DFT results

Formula  Space group  System  observed  Theory  Remark  Result
simple cubic Sb  -  -  -  DFT (PBEsol)  -  DOS within ~0.2 eV of EF 0.478 states/eV per atom; average Fermi velocity 15.98 10⁵ m/s
SnS2  P63/mmc  -  SnS2 (P-3m1): formation enthalpy -153.6 kJ/mol (298 K)  DFT (LDA)  -  ΔEf -0.2 eV atom⁻¹
CuGaSi  P4_2/mmc, No. 131  -  -  DFT (PBE)  -  ΔE vs. F-43m order 10.42 meV/atom
BaSrTi2O6  Amm2  -0.75% uniaxial strain along [001]  Ba0.5Sr0.5TiO3 (alloy, Pm-3m): optical gap 3.2 eV (film, spin-coated at 8000 rpm on Si, annealed at 850 C, Tauc plot from reflectance)  DFT (PBE)  -  computed band gap 1.8 eV
CoH3  R-3c, No. 167  -  -  DFT (PBE)  -  crystal density 4.672 g cm⁻³; average nearest-neighbor distance 1.584 Å; a-axis length 3.905 Å; cell length c 10.00 Å; avg. NN distance at the Co site (6 neighbors) 1.584 Å
Pt5Ni3Si8  Pm, No. 6  at p = 4.5 GPa  -  DFT (r2SCAN)  -  computed band gap 0.0 eV
Hg6SSe5  P3m1, No. 156  -  -  DFT (PBE)  -  crystal density 7.465 g cm⁻³; average nearest-neighbor distance 2.685 Å; a-axis length 4.402 Å; cell length c 21.62 Å; avg. NN distance at the Hg site (4 neighbors) 2.698 Å
SrSnZr2O6  P4/mmm  -  -  GW (G0W0@PBE)  -  computed band gap 3.8 eV
Mg2CdZnO4  P3m1, No. 156  -  -  HSE06@PBE  -  computed band gap 2.1 eV
ZrPCl  P-4m2, No. 115  at p = 1 GPa  -  DFT (PBEsol)  -  change in cell volume -1.133 %
TaTiW2  F-43m, No. 216  -  -  SevenNet-0 (machine-learned potential)  -  longitudinal sound velocity vl (polycrystalline) 4.295 km/s; polycrystalline transverse sound velocity 1.434 km/s; Debye temperature (elastic) 190.3 K
Zn2PH  P-6m2, No. 187  -  -  DFT (r2SCAN)  -  DOS within ~0.2 eV of EF 0.032 states/eV per atom
GaSb  -  -  -  PBE+SOC  -  volume 30 Å^3/atom
FeNi2TeO6  R3  -1% biaxial strain in the (0001) plane  -  DFT (PBE)  not the ground state  volume 11 Å^3/atom
LaMnPS  P4/nmm, No. 129  at p = 12 GPa  -  RPBE  -  total magnetic moment per atom 0.4 Bohr magnetons per atom
Ti2CSn MAX phase  P63/mmc  +1.5% shear strain between [11-20] and [1-100]  -  DFT (r2SCAN)  -  strain energy 0.961 meV/atom; shear stress σs 1.409 GPa
GdYTe2  P-6m2, No. 187  ε_biax = -1.2% in the (11-20) plane  -  DFT (PBEsol)  -  average Fermi velocity 1.933 10⁵ m/s; largest local magnetic moment (spin contribution) 6.995 Bohr magnetons; strain energy 3.265 meV/atom; half-trace of the in-plane stress tensor (compression negative) -1.470 GPa
rhombohedral FeF3  R-3c, No. 167  ε_biax = +3% in the (0001) plane  -  DFT (LDA)  doubtful: it relaxed to a cell whose proportions differ from the given one's by over 8%  total magnetic moment per atom 0.0 Bohr magnetons per atom
K4GeCS6  Cm  on the lattice of Ag4GeCS6  -  DFT (PBE)  -  lowest zone-center optical phonon frequency (negative if imaginary) 32.88 1/cm; direction-averaged optical dielectric constant 3.807; static refractive index n(0) averaged over directions 1.951
CoPtBr4  -  2D slab  -  hybrid DFT (HSE06)  -  largest local magnetic moment (spin contribution) 2.624 Bohr magnetons
RuCo3  R-3m, No. 166  ε_biax = -2% in the (0001) plane  -  DFT (PBEsol)  -  strain perpendicular to the (0001) plane 1.119 %
spinel ZnGa2O4  -  +2.4% [111] uniaxial strain  -  DFT (PBEsol)  -  volume 11 Å^3/atom
gamma-LiAlO2  -  -  -  DFT (PBEsol)  -  computed band gap 4.6 eV
Rb2NiF6  Fm-3m, No. 225  -  volume 16.83 Å³/atom (diffraction)  DFT (PBEsol)  -  volume 16 Å^3/atom